formula; symmetry; case; method; result; experiment
Fe2Co; P-3m1; -; r2SCAN; "maximum magnetic moment on an individual atom 2.95 μB; μ_0M_s 2.45 T; absolute DOS spin polarization at E_F 32 %; magnetic energy difference ΔE = E_other − E_FM (lowest-energy other order) 266 meV per magnetic atom"; Fe2Co (phase not stated): saturation magnetisation 2.43 T (298 K, saturation induction, approximate composition)
ordered MgSe0.75S0.25; P-6m2; (10-14) facet; r2SCAN+rVV10; surface formation energy 0.80 J m⁻²; -
Zr2CCl; R-3m; -; r2SCAN+rVV10; compression modulus 112 GPa; -
Th2O2S; P-3m1; -; r2SCAN; "volumetric mass density 9.62 g/cm3; signed distance to the hull of all other phases (positive above) 42 meV/atom; cohesive energy E_c 7.39 eV/atom; DOS(E_F) 0.39 per eV per atom"; -
BiNb2SbO8; P21; -; r2SCAN; compression modulus 74 GPa; -
La3AgO6; P2/m; -; HSE06; "theoretical minimum vertical gap between the valence and conduction bands 2.61 eV; theoretical fundamental gap including spin–orbit effects 2.47 eV"; -
BeGe20Si10N40; Pm; -; r2SCAN; "volumetric mass density 4.69 g/cm3; signed distance to the hull of all other phases (positive above) 38 meV/atom; cohesive energy E_c 5.03 eV/atom"; -
CsSc9In8Hf3Se24; R-3m; -; r2SCAN+rVV10; mean atomic volume 27.6 Å3/atom; -
Fe3Pd; Fm-3m; (311) facet; r2SCAN; surface formation energy 2.19 J m⁻²; -
TlNbO4; P2/c; -; PBE0; magnetic moment 0.00 μB/atom; -
ordered Nb2Se0.5S0.5; P4mm; -; r2SCAN+rVV10; "volumetric mass density 7.40 g/cm3; signed distance to the hull of all other phases (positive above) 28 meV/atom; cohesive energy E_c 6.18 eV/atom; DOS(E_F) 0.54 per eV per atom"; -
Ag2CdSiO4; Pc; -; HSE06; "theoretical minimum vertical gap between the valence and conduction bands 1.87 eV; theoretical fundamental gap including spin–orbit effects 1.75 eV"; -
Ca7Mn8Si17O48; P1; -; r2SCAN+U; signed distance to the hull of all other phases (positive above) 48 meV/atom; -
Ga3Si4S3; P-3m1; -; optB86b-vdW; mean atomic volume 21.5 Å3/atom; -
Li8HfO6; R-3; (0001) facet; the study of adsorption in HSE06+D4 (starting from r2SCAN's structures); carbon adsorption energy E_ads at the HSE06-D4 level 5.49 eV; -
KCa7GaSn6Te7O42; P3; ion: Mn2+; r2SCAN+U, scaled to measurement; r²SCAN+U emission energy E_em of Mn²⁺ 2.53 eV; -
Zr2Ni2Cu5; C2/m; -; PBEsol; magnetic moment 0.00 μB/atom; -
BaSrZr2Nb2Ge2O2; P4/nmm; -; r2SCAN; compression modulus 113 GPa; -
Na2C2O4; P-1; -; r2SCAN+rVV10; mean atomic volume 11.7 Å3/atom; Na2C2O4 (P21/c): volume 11.71 Å³/atom (140 K, diffraction)
RbNa2Th6Mg8P8N6H; I4/mmm; -; r2SCAN; compression modulus 63 GPa; -
Ba3H2Si2O6; P-3m1; -; G0W0@r2SCAN; theoretical G₀W₀ gap 6.88 eV; -
BiNb3O10; P-1; -; r2SCAN; compression modulus 115 GPa; -
Zr4TiC2N3; C2/m; Cu at infinite dilution; r2SCAN; "enthalpy of solution of Cu 1.90 eV; solution energy of Cu referenced to its chemical potential at saturation 1.90 eV; ΔV per Cu atom 2.9 Å³; heat of solution at saturation minus that from the element 0.00 eV"; -
ZrGe; Fm-3m; (100) facet; PBEsol; workfunction 4.40 eV; -